Calculated properties

PET-OMat-S (machine-learned potential) run on zinc blende cadmium(II) oxide finished: bulk modulus B0 = 92 GPa; vs experiment: CdO (Fm-3m): bulk modulus 150 GPa (powder, high-pressure X-ray diffraction)
PET-OMAD-S+D3(BJ) (machine-learned potential) run on ScIn3Ga2As6 in Cm finished: bulk modulus B0 = 60 GPa
PBE+D3 run on InGaSe2 in R3m finished: bulk modulus B0 = 30 GPa
r²SCAN run on B32 LiCd finished: bulk modulus B0 = 40 GPa
SevenNet-0 (machine-learned potential) run on L12 MnPt₃ finished: bulk modulus B0 = 222 GPa
PET-OMat-S (machine-learned potential) run on LiLu4ScS8 in F-43m finished: bulk modulus B0 = 58 GPa
PET-OMat-S+D3(BJ) (machine-learned potential) run on ScInAlN₃ in C2/m finished: bulk modulus B0 = 208 GPa
PET-MAD-S 1.6+D3(BJ) (machine-learned potential) run on Sb₄S₃Se₃ in Pm finished: bulk modulus B0 = 24 GPa
PW91 run on C15 NaPt₂ in Fd3̄m, at 2.5 GPa finished: bulk modulus B0 = 133 GPa
PET-OMat-S (machine-learned potential) run on TaNbC₂ in P4/mmm finished: bulk modulus B0 = 300 GPa
revPBE run on CsCl-type RuHf finished: bulk modulus B0 = 195 GPa
r²SCAN run on platinum (Pt) in Fm3̄m finished: bulk modulus B0 = 265 GPa; vs experiment: bulk modulus 278.3 GPa (300 K)
EAM (force field) run on PtAg₃ in Pm3̄m finished: bulk modulus B0 = 141 GPa
SevenNet-0 (machine-learned potential) run on Hg₂AsCl in R3m finished: bulk modulus B0 = 27 GPa
PBE+D3(BJ) run on Al₂TeSe in R3m finished: bulk modulus B0 = 28 GPa
MACE-MPA-0 (machine-learned potential) run on SnGe₃Se₂Te₂ in C2/m finished: bulk modulus B0 = 50 GPa
GFN1-xTB (tight binding) run on Bi4Te2Se in R-3m finished: bulk modulus B0 = 76 GPa
GGA-PBE run on TiGeO₄ in Cmmm finished: bulk modulus B0 = 201 GPa
MACE-MPA-0 (machine-learned potential) run on AlCo in Pm-3m, on the lattice of SiCo finished: bulk modulus B0 = 295 GPa; vs experiment: unstrained AlCo (Pm-3m): bulk modulus 162 GPa
SevenNet-0 (machine-learned potential) run on mercuric telluride (HgTe) in F4̄3m finished: bulk modulus B0 = 33 GPa; vs experiment: bulk modulus 42.3 GPa
SevenNet-l3i5 (machine-learned potential) run on HfTi₄N₅ in C2/m finished: bulk modulus B0 = 282 GPa
PET-MAD-S 1.6 (machine-learned potential) run on Sn₂GeGa in Cm finished: bulk modulus B0 = 55 GPa
MACE-MPA-0 (machine-learned potential) run on Zr₄CdAlC₂ in P6̄m2 finished: bulk modulus B0 = 110 GPa
MACE-MPA-0 (machine-learned potential) run on HfZr₄CN₄ in R3̄m finished: bulk modulus B0 = 262 GPa